Task: estimate the binary-encounter-Bethe (BEB) theory on Hartree-Fock orbitals with an ωB97M-V threshold result for gaseous LaCl3(OMe2) (name: trichloro(dimethyl ether)lanthanum) (remark: not checked against measurements; Hartree-Fock's electronic state may differ from DFT's).
Answer: maximum total ionisation cross section by electron impact 21.2 Å² and electron kinetic energy at the ionisation cross-section peak (E_peak) 72 eV

Task: estimate the r2SCAN-D4//ωB97X-D3(BJ) result for the gas-phase dissociative electron attachment e⁻ + C2F5CH=CH2 → CH2CHCF2⁻ + CF3 (parent molecule: 3,3,4,4,4-pentafluoro-1-butene) (remark: not checked against measurements).
Answer: thermochemical threshold at 0 K 2.63 eV

Task: estimate the r2SCAN+rVV10//rev-vdW-DF2 in VASP result for B2 AlCo.
Answer: formation energy -0.54 eV atom⁻¹
In the lab, AlCo (Pm-3m) shows a formation enthalpy of -108 kJ/mol, or -0.561 eV per atom (give or take 0.03, by calorimetry, though another measurement gave -0.694 eV).

Task: estimate the PBEsol ΔSCF on r2SCAN+rVV10 geometries result for a Hf atom (bonded to 3 N and 5 C) of intact adsorbed HfCp(NMe2)3 on bare CoSi2(111), ending in a Si-Co-Si trilayer (coverage 0.91 per nm²) (remark: not checked against measurements; less sure for a transition metal in a compound).
Answer: core-level Hf 4f7/2 binding-energy shift (relative to Hf bonded to 3 N and 5 C in gaseous HfCp(NMe2)3, after adding the adsorbate-free surface's work function) 1.36 eV

Task: estimate the transition-state theory on rev-vdW-DF2//r2SCAN+rVV10 result for bis(cyclopentadienyl)dimethylhafnium adsorbed on a full inhibitor layer of butanethiol (bound by BuSH + OH* → C4H9S* + H2O; 3.3 per nm²) on a-HfO2 with an OH site density of 6.7 sites/nm² (simulation cell cross-section 1.19 nm²) (remark: not checked against measurements; one patch of a glass that a learned potential made; with estimated vibrations).
Answer: kB T² d ln k_des/dT for molecular desorption at 250 °C 0.49 eV, log10 of the molecular desorption rate constant in s⁻¹ at 150 °C 11.9 and log10 of the molecular desorption rate constant in s⁻¹ at 250 °C 13.0

Q: What does r2SCAN-D4/SMD//B3LYP-D4 with no outer waters give for the aqueous conversion of [Sc(C5H7O2)(H2O)5]²⁺ (capped trigonal prismatic, singlet, ligand bound by 2 carbonyl O) to [Sc(C5H7O2)(H2O)4]²⁺ (octahedral, singlet, ligand bound by 2 carbonyl O) (balanced by liquid water; ligand, in any protonation state: acetylacetonate) (remark: not checked against measurements)?
A: The change in standard Gibbs free energy at 25 °C is 0.2 kJ mol⁻¹.

Q: What does GGA-PBEsol give for a rutile TiO2 supercell (8 formula units) with 1 Al and 1 Ta substituting for Ti atoms (lowest-energy config. found, (101) film strained to match RuO2, s.g. P1, ideal rutile axes, monodomain, 0 K, const. strain) (remark: the same calculation in r2SCAN+rVV10 missed its lab check; for one orientation of the dopants; undoped rutile TiO2 comes out much too soft)?
A: The large-signal out-of-plane permittivity over ±1 MV/cm is 124, the out-of-plane induced polarization at 1 MV/cm (stiffer sense) is 10.00 μC/cm² and the capacitive energy density at 1 MV/cm (E ⊥ film plane, stiffer bias direction) is 4.75 J/cm³.

Task: estimate the r2SCAN+rVV10 result for the reaction O-H* + O-Sn(NMe2)3* → (O)2Sn(NMe2)2* + HNMe2 (later ligand exchange; following O-H* + Sn(NMe2)4 → O-Sn(NMe2)3* + HNMe2; the grafted Sn is bonded to one O and one OH of the surface) on hydroxylated wz-ZnO(0001) with 5.6 bridging OH per nm² (periodic surface cell, 1.08 nm²) (remark: this method missed its lab check on barriers; the polar slab has an unscreened field).
Answer: forward activation energy 0.57 eV, reverse activation energy from the adsorbed products 0.84 eV and maximum uphill energy along the full pathway through desorption, from any state to any later one 0.94 eV